Formula	Space group	Case	Functional	Remark	Result	lab value
TaS2	-	2D form, -1.5% biaxial strain in its plane	PBE	-	DOS near EF (about ±0.2 eV) 0.720 states/eV per atom; E(ε) − E(0) 7.253 meV/atom; average in-plane stress (tensile positive) -2.566 N/m	-
MgLiP	P4/nmm, tetragonal	-	PET-OMat-S (machine-learned potential)	-	wavenumber of the lowest-lying optical phonon at the Brillouin zone centre (negative if imaginary) 159.6 1/cm	-
KLiBr2	P4/mmm, tetragonal	-	HSE06@PBE	-	computed minimum vertical band gap 4.350 eV	-
CuC5N3H4S	P2_1, monoclinic	+0.5% biaxial strain in the (001) plane	r2SCAN+D3(BJ)	doubtful	hole conductivity effective mass (directional harmonic mean) 2.100 m_e	-
Lu2AsPO8	I-4m2	-	PBEsol	-	wavenumber of the lowest-lying optical phonon at the Brillouin zone centre (negative if imaginary) 100.1 1/cm; ε∞ (isotropic average) 3.481	-
AlScYN3	P3m1, trigonal	-	PET-MAD-S 1.6 (machine-learned potential)	-	B0 189 GPa	-
InHF2	P4/mmm, tetragonal	+3% biaxial strain in the (001) plane	PET-OMAD-S (machine-learned potential)	-	cell volume per atom 17.3 A^3/atom	-
LuF3	P-3c1, trigonal	+2.4% uniaxial strain along [0001]	PBEsol	-	computed VBM–CBM gap 7.89 eV	-
hexagonal LaBr3	-	-	HSE06	-	computed VBM–CBM gap 4.57 eV	optical gap 5.4 eV (10 K, synchrotron luminescence excitation spectra)
NiAs-type CuSn	P6_3/mmc, hexagonal	+0.5% uniaxial strain along [0001]	PET-MAD-S 1.6 (machine-learned potential)	-	cell volume per atom 18.7 A^3/atom	unstrained CuSn (P63/mmc): volume 19.33 Å³/atom (diffraction)
cubic BaZrO3	Pm-3m	at 1.5 GPa	GW (G0W0@PBE)	-	computed minimum vertical band gap 4.850 eV	BaZrO3 (cubic perovskite, Pm-3m) at ambient pressure: smallest direct gap 4.86 eV (UV-visible transmittance)
SnGe2SiO8	C2/m, monoclinic	-	rigid-ion Morse (force field)	-	cell volume per atom 9.7 A^3/atom	-
SiGe	P3m1, trigonal	+1.5% shear strain between [1-100] and [0001]	LDA	doubtful: the gap is so narrow that the bands may be inverted	conduction-band effective mass 0.23 m_e	-
Nb3TaAsP3	Pmm2, orthorhombic	-	RPBE	doubtful	DOS near EF (about ±0.2 eV) 0.113 states/eV per atom	-
YbH2	Pnma, orthorhombic	+1% uniaxial strain along [100]	HSE06	4f levels left out	computed VBM–CBM gap 3.90 eV	-
Al4ScYN6	Cm, monoclinic	-	mBJ	-	hole conductivity effective mass (directional harmonic mean) 1.540 m_e	-